Calculated properties

- GaScO₃ in R3c: DFT (PBEsol) ΔE_f -2.76 eV atom⁻¹
- ordered Mg₀.₅Cd₀.₅GaAlO₄ in Imm2, +1% uniaxial strain along [100]: DFT (PBEsol) volume 10.6 Å3/atom
- ordered In₀.₅Al₀.₅S₀.₇₅Se₀.₂₅ in Pm, -1.5% biaxial strain in the (010) plane: DFT-LDA hole effective mass m_h* harmonically averaged over directions 0.477 m₀
- AgCu₂Sn in P6̄m2, +1.6% biaxial strain in the (0001) plane, other dimensions held: rSCAN density of states within about 0.2 eV of the Fermi energy 0.403 states/eV per atom, average v_F 9.622 10⁵ m/s
- PbZr₃C₂Ge₂ in Cmm2: r2SCAN meta-GGA density 6.065 g/cm3, mean distance to the closest neighbouring atom 2.280 Å, unit cell dimension a 6.896 Å, lattice parameter b 8.586 Å, unit cell dimension c 6.013 Å, mean bond length between the Zr site and its 2 nearest neighbours 2.112 Å
- SnSiO4 in P2: DFT (PBE) electron band mass 0.48 m₀
- LiBaScTeO6 in F-43m: DFT (PBE) (remark: without LO-TO splitting) highest-frequency Γ mode without LO–TO splitting 725 cm-1
- Ca₄AsI₅ in I4/mmm: HSE06@PBE calculated lowest direct bandgap 2.890 eV
- ordered Cd₀.₂₅Zn₀.₇₅S₀.₅Te₀.₅ in Cmm2, +1.5% uniaxial strain along [001]: PBE0@PBE calculated lowest direct bandgap 2.174 eV
- BaSnO₃ in Pm3̄m, at 8 GPa: AM05 frequency of the lowest Γ-point optical mode (negative values denote imaginary frequencies) 138.4 cm-1
- Ga₃P₂Sb in P3m1: PBE+D3(BJ) (remark: doubtful: the k-mesh, or the interpolation on it, may be too coarse) longitudinal sound speed in the polycrystalline material 4.834 km s⁻¹, aggregate shear-wave velocity V_S 2.525 km s⁻¹, Debye temperature derived from elastic moduli 294.8 K
- AuGaO₂ in P6₃/mmc: DFT (PBE) (remark: doubtful) density of states within about 0.2 eV of the Fermi energy 0.051 states/eV per atom
- CaCdAl in P-62m: MACE-MPA-0 (machine-learned potential) elastic stiffness constant C44 36.16 GPa
- Pd₆GeSi₂ in P6̄, +1.5% biaxial strain in the (0001) plane: DFT (PBE) E(ε) − E(0) 2.300 meV per atom, ⟨σ_∥⟩ (tension positive) 1.520 GPa
- Ca₃In₂As₄ in Pnnm, -3% biaxial strain in the (010) plane: DFT (PBEsol) (remark: doubtful) E(ε) − E(0) 16.27 meV per atom
- BaFe₂TiO₆ in R3̄c: r2SCAN meta-GGA largest on-site spin moment 4.050 μ_B
- Au3In2Sb in C2/m: DFT (PBE) density of states within about 0.2 eV of the Fermi energy 0.393 states/eV per atom
- MnCo₂ in P3̄m1, +1% uniaxial strain along [1-100]: MEAM (force field) volume 11.4 Å3/atom
- rhombohedral La₂Ni₇, +2% biaxial strain in the (0001) plane: PET-MAD-S 1.6 (machine-learned potential) volume 14.9 Å3/atom [observed: unstrained La2Ni7 (P63/mmc): volume = 15.21 Å³/atom (diffraction)]
- MnP-type FeAs in Pnma, -0.75% biaxial strain in the (100) plane: SevenNet-l3i5 (machine-learned potential) E(ε) − E(0) 0.460 meV per atom, ⟨σ_∥⟩ (tension positive) -0.768 GPa
- ordered Hf₀.₅Ti₀.₅Si₀.₅Ge₀.₅ in Pm: r2SCAN meta-GGA density of states within about 0.2 eV of the Fermi energy 0.313 states/eV per atom
- Be₁₂Ti in I4/mmm, +0.75% biaxial strain in the (100) plane: DFT (PBE) unit cell dimension c 4.197 Å, density 2.291 g/cm3, mean distance to the closest neighbouring atom 2.172 Å, d_min(Ti–first shell) 2.563 Å, longest Ti bond length in the first coordination shell 2.800 Å, ε_⊥ (normal to the (100) plane) -0.088 % [observed: unstrained Be12Ti (I4/mmm): density = 2.28 g/cm³ (ceramic); unstrained Be12Ti (ThMn12 type, I4/mmm): a = 7.36, c = 4.195 Å]
- GeC in R3̄m: revPBE calculated lowest direct bandgap 2.046 eV
- Si₂CGe in P3m1, +1% biaxial strain in the (10-10) plane: GFN1-xTB (tight binding) volume 16.8 Å3/atom
- FeGa₃ in P4₂/mnm, -1% biaxial strain in the (001) plane: PET-OMAD-S+D3(BJ) (machine-learned potential) volume 14.8 Å3/atom [observed: unstrained FeGa3 (P42/mnm): volume = 16.12 Å³/atom (diffraction)]
- Ti₃Nb₂N₅ in Immm, -1% biaxial strain in the (001) plane: r2SCAN meta-GGA density of states within about 0.2 eV of the Fermi energy 0.430 states/eV per atom, ⟨σ_∥⟩ (tension positive) -5.338 GPa
- Cu3AgBr4 in P-43m: DFT (PBEsol) (remark: without LO-TO splitting) highest-frequency Γ mode without LO–TO splitting 169 cm-1
- brucite-type H₂CoO₂, -1.6% biaxial strain in the (0001) plane: optB88-vdW magnetization M 0.60 Bohr magnetons per atom
- ordered Ta₀.₅Nb₀.₅MoAl₆ in Pmmm: MACE-MPA-0 (machine-learned potential) compression modulus 159 GPa
- Bi4SeS in P-3m1: r2SCAN+D3(BJ) calculated bandgap 0.00 eV
- CsBi₂ in Fd3̄m: r2SCAN meta-GGA (remark: doubtful: the k-mesh, or the interpolation on it, may be too coarse) density of states within about 0.2 eV of the Fermi energy 0.682 states/eV per atom
- ordered Sc₀.₅In₀.₅N in P3m1: DFT (PBE) volume 15.4 Å3/atom